Computed values

According to r2SCAN+rVV10, Ge2Si3C2 (space group R3m) has an average DOS within approximately ±0.4 eV of the Fermi level of 0.123 states/eV per atom.

According to PET-OMAD-S (machine-learned potential), CuZnHgBTe4 (space group I-4) (remark: without LO-TO splitting) has a highest Γ-point phonon frequency of 524 1/cm.

At the DFT-r2SCAN level, monoclinic Ag2 Cd3 Sn1 (space group C2/m, No. 12) shows an atomic volume of 20.8 A^3/atom.

At the DFT-PBEsol level, tetragonal Nb1 Ru4 Ta3 (space group I4/mmm, No. 139) shows an average DOS within approximately ±0.2 eV of the Fermi level of 0.805 states/eV per atom.

At the PET-OMat-S (machine-learned potential) level, orthorhombic N3 Nb1 Sr3 (space group Cmcm, No. 63) (remark: without LO-TO splitting) shows a highest Γ-point phonon frequency of 727 1/cm.

At the MACE-MPA-0 (machine-learned potential) level, δ-NbNi3 ([010]–[100] shear strain: +1.5%) shows an E(ε) − E(0) of 0.697 meV/atom and a shear stress σ_s of 1.194 GPa.

At the SCAN level, body-centered cubic vanadium shows a calculated band gap of 0.00 eV. When it is measured, the band gap is 0 eV (a metal, no gap).

At the DFT-PBEsol level, rhombohedral Ta4 V3 (space group R-3, No. 148) shows an atomic volume of 15.7 A^3/atom.

At the SevenNet-0+D3(BJ) (machine-learned potential) level, LaFCl2 (space group R3m) shows a heat of formation of -3.13 eV per atom.

At the HISS level, trigonal Ag8 Bi3 Cu1 (space group P3m1, No. 156) (remark: doubtful) shows an average DOS within approximately ±0.4 eV of the Fermi level of 0.308 states/eV per atom.

According to vdW-DF, HfZn3AlGa2 (space group P1) (remark: doubtful: it includes the strain energy of another functional's geometry) has an energy relative to the C2/m ordering with 67% unlike pairs of 0.547 meV/atom.

At the optB86b-vdW level, MgIrLi2 (space group I4/mmm) shows a lowest zone-centre optic mode frequency (negative when imaginary) of 130.4 1/cm.